First-principles data

Task: estimate the r²SCAN+rVV10 result for Y8C2BiPb3 (Amm2).
Answer: N(E) within ~0.4 eV of EF 0.438 states/eV per atom

Task: estimate the PBEsol+D3(BJ) result for chalcopyrite silver selenogallate (I-42d).
Answer: calculated band gap 0.3 eV
Measurements on AgGaSe2 (I-42d) find a band gap of 1.8 eV (powder, optical band gap).

Task: estimate the rVV10 result for rhombohedral La2SnBr2 (R-3m).
Answer: calculated band gap 0.2 eV

Task: estimate the PET-OMAD-S+D3(BJ) (machine-learned potential) result for monoclinic ethanenitrile (C2H3N) (P21/c).
Answer: minimum optical phonon frequency ω_min at the Γ point (imaginary modes negative) 66.04 1/cm

Q: What does PBEsol0 give for trigonal CsRbSnF6 (P312)?
A: The calculated band gap is 8.4 eV.

Task: estimate the PET-OMat-S (machine-learned potential) result for monoclinic CoNiCu4Al4 (Cm) (remark: without LO-TO splitting).
Answer: maximum zone-center phonon frequency (no LO-TO splitting) 404 1/cm

Task: estimate the r²SCAN result for trigonal InAlNSb (P3m1).
Answer: reflectivity R(λ = 589 nm) 21.68 %, 589 nm refractive index 2.724, extinction coefficient at 589 nm 0.212, 193 nm refractive index 1.911 and extinction coefficient at 193 nm 2.173

Task: estimate the PBEsol result for orthorhombic chromium disilicide (CrSi2) (Fddd).
Answer: formation energy from the elements -0.4 eV atom⁻¹
Experiment gives CrSi2 (P6222) a formation enthalpy of -23.1 kcal/mol (298 K).

Task: estimate the PBEsol result for cubic FeIr3 (Pm-3m) (remark: not the ground state; doubtful).
Answer: mean atomic volume 13 A^3/atom

Q: What does PBEsol give for monoclinic Ca2Ti2SnO8 (C2/m) (-1.5% [001] uniaxial strain) (remark: doubtful)?
A: The harmonic average of the effective mass of holes over crystal directions is 2.443 mₑ.

Q: What does PBEsol give for hexagonal Co5Al (P-62m) (biaxial ε∥ = +1%, (0001) plane)?
A: The mean atomic volume is 11 A^3/atom.

Q: What does rev-vdW-DF2 give for Pb3CdSe4 (Amm2) (at 3 GPa)?
A: The strong-absorption onset (α = 10 μm⁻¹) is 1.370 eV, the reflectivity R(λ = 589 nm) is 51.87 %, the 589 nm refractive index is 4.904, the 193 nm refractive index is 1.010 and the extinction coefficient at 193 nm is 1.840.

Task: estimate the PBEsol result for orthorhombic CrAsSiO (Pmmn) (moments aligned in the same direction).
Answer: mean atomic volume 16 A^3/atom

Q: What does HSE06 give for monoclinic PdTe5 (C2/m) (biaxial ε∥ = +2%, (001) plane)?
A: The calculated band gap is 0.0 eV.

Task: estimate the PBEsol result for CsMg3CdAs3 (Pmm2) (remark: doubtful).
Answer: static dielectric constant 16

Task: estimate the OFR2 result for tetragonal TiPt5P (P4/mmm) (biaxial ε∥ = +1%, (001) plane).
Answer: N(E) within ~0.2 eV of EF 0.623 states/eV per atom, energy difference ΔE with respect to the unstrained lattice 3.113 meV/atom and mean in-plane normal stress in the tension-positive convention 3.063 GPa

Task: estimate the PBEsol+DMFT result for TaMnNi2 (P4/mmm).
Answer: largest lasting magnetic moment of any d shell in the paramagnetic regime 1.346 Bohr magnetons, largest instantaneous d-electron local moment 2.279 Bohr magnetons and ratio of the quasiparticle effective mass to the band mass 2.510

Q: What does LDA give for trigonal Pt5S3Se6Te (P3m1)?
A: The N(E) within ~0.4 eV of EF is 0.289 states/eV per atom.

Task: estimate the r²SCAN result for monoclinic TiNi3 (P21/m).
Answer: formation energy from the elements -0.4 eV atom⁻¹
In experiments on TiNi3 (P63/mmc), the formation enthalpy is -168.8 kJ/mol (298 K, direct synthesis calorimetry).

Task: estimate the HSE06 result for trigonal CoPtNiSi6 (P3m1) (remark: doubtful: it includes the strain energy of another functional's geometry).
Answer: formation energy from the elements -0.4 eV atom⁻¹

Q: What does HSE06+D3 give for monoclinic C4O2Se4 (P21/c) (biaxial ε∥ = +1.5%, (010) plane)?
A: The calculated band gap is 3.5 eV.

Q: What does PBEsol give for tetragonal HfZrAg (P4/mmm)?
A: The mean atomic volume is 20 A^3/atom.

Q: What does HSE06+BSE give for hexagonal trichloromethane (CHCl3) (P63) (at 8 GPa)?
A: The Eb^exc of the direct-exciton ground state is 1.422 eV, the lowest optically allowed excitonic transition energy is 5.372 eV and the refractive index n at 589 nm with electron-hole interaction is 1.988.

Q: What does PBEsol give for Pd6AuAg (P4/mmm)?
A: The mean atomic volume is 15 A^3/atom.